BaAg₂Ga₃ (space group P6/mmm, hexagonal) | r²SCAN+SOC | cell volume per atom 21.4 Å3/atom
GaLuO₃ (space group R3m, rhombohedral) | r²SCAN | volumetric mass density 7.615 g/cm3 | mean nearest-neighbour distance 2.076 Å | lattice parameter a 3.412 Å | lattice constant c 18.99 Å | average nearest-neighbor distance at the 4-coordinate Lu site 2.043 Å; vs experiment: GaLuO3 (phase not stated): density = 8.8 g/cm³
discandium carbide (Sc₂C) (space group P3̄m1, trigonal), -1.5% biaxial strain in the (0001) plane | CHGNet 0.3.0 (machine-learned potential) | cell volume per atom 17.7 Å3/atom
ZrTiMoO₆ (space group Cm, monoclinic), on the lattice of HfZrMoO6 | PBEsol+DMFT | theoretical band gap 0.00 eV
RuGeO4 (space group Cmmm), on the lattice of RuWO4 | r²SCAN | mean nearest-neighbour distance 1.943 Å | average nearest-neighbor distance at the 6-coordinate Ge site 1.928 Å
MgHg₂ZnTe₄ (space group P4̄m2, tetragonal), on the lattice of CdHg2ZnTe4 | HSE06 | mean nearest-neighbour distance 2.775 Å | average nearest-neighbor distance at the 4-coordinate Mg site 2.800 Å
LiBSe₂ (space group I4̄2d, tetragonal), -1.5% uniaxial strain along [001] | r²SCAN | harmonic average of the effective mass of holes over crystal directions 0.389 m0 | median photon energy hν for optical transitions 6.388 eV | strain energy per atom 0.566 meV per atom | uniaxial tensile stress (negative in compression) -0.612 GPa
Y₄BiTe₃ (space group P2/c, monoclinic) | PET-MAD-S 1.6 (machine-learned potential) | cell volume per atom 29.8 Å3/atom
SrAg₂Te₂ (space group C2/c, monoclinic) | r²SCAN | theoretical band gap 1.49 eV
Sc₄Pt₂PdCu (space group R3̄m, rhombohedral) | r²SCAN | E_f -1.01 eV per atom
VNi7 (space group Fm-3m) | OFR2 (remark: doubtful: it includes the strain energy of another functional's geometry) | E_f -0.08 eV per atom
InZr₃Bi₅ (space group P6/mmm, hexagonal) | r²SCAN (remark: doubtful) | D(E) averaged from about 0.2 eV below to about 0.2 eV above EF 0.616 states/eV per atom
Na4WO5 (space group I4) | PBEsol | elastic stiffness c33 45.97 GPa | elastic stiffness c44 40.62 GPa | Poisson's ratio (Hill) 0.243 | longitudinal sound velocity vl (polycrystalline) 4.160 km s⁻¹ | S-wave velocity of the polycrystalline material 2.425 km s⁻¹ | ΘD (elastic) 344.4 K
Ga₂BP₂As (space group I4̄m2, tetragonal), on the lattice of Al2BP2As | r²SCAN | Voigt–Reuss–Hill shear modulus 67.21 GPa | aggregate Young's modulus Y (VRH) 163.3 GPa | elastic stiffness c11 191.9 GPa | elastic stiffness c12 29.75 GPa | elastic stiffness c13 58.34 GPa
CaPS₃ (space group R3̄, rhombohedral), +4.5% uniaxial strain along [1-100], other dimensions held | HSE06+D3 | theoretical band gap 3.81 eV
Lu₈O₈H₇F (space group R3m, rhombohedral), at 10 GPa | HSE06 | cell volume per atom 11.1 Å3/atom
CaAsP₂ (space group P1̄, triclinic) | PBEsol (remark: doubtful: it relaxed to a cell whose proportions differ from the given one's by over 8%) | E_f -0.59 eV per atom
L12-ordered CoPt₃ | LDA+SOC | net magnetic moment μ 0.64 μ_B/atom; vs experiment: saturation moment per atom = 0.7 μB
Sc3S (space group Cmcm), +1.5% uniaxial strain along [010] | r²SCAN | distance from scandium to the furthest atom in its first coordination sphere 2.795 Å | ⟨ε⊥⟩ -0.308 %
HgZnSSe (space group Cm) | PBEsol | E_f -0.45 eV per atom
ZrTeSe₄ (space group C2/m, monoclinic) | PET-MAD-S 1.6+D3(BJ) (machine-learned potential) | cell volume per atom 26.7 Å3/atom
TiIrO3 (space group R-3m) | v2-sregTM | net magnetic moment μ 0.17 μ_B/atom
SrPbW₂O₈ (space group I4̄, tetragonal) | GAM | harmonic average of the effective mass of holes over crystal directions 3.697 m0
VMn₃Se₆ (space group R3̄, rhombohedral), +1.6% biaxial strain in the (0001) plane | PBEsol | cell volume per atom 18.3 Å3/atom